compound  symmetry  system  experiment  method  volume [Å³ per atom]
LiTaO3  R-3c  +1.5% biaxial strain in the (0001) plane  unstrained LiTaO3 (R3c): volume = 10.56 Å³/atom (diffraction)  DFT (PBEsol)  10.8
Br1 Cd1 P1 Zn1  R3m  -  -  rev-vdW-DF2  22.5
S2 Se2 Ta1 W1  P-6m2  +1.5% (0001) biaxial strain  -  PBE+D3(BJ)  19.8
In2 N1 P1  R3m  -  -  DFT-LDA  19.8
Au2 S3  Fdd2  -  -  DFT (PBE)  21.6
Al1 Ga1 O3  R-3  -  -  r2SCAN+D4  9.0
Ge3Sc2Se3Te3  C2/m  +0.8% uniaxial strain along [001]  -  DFT (PBE)  26.3
Co1 Ge3 Hf3 Pd2  Amm2  -  -  DFT (PBE)  16.5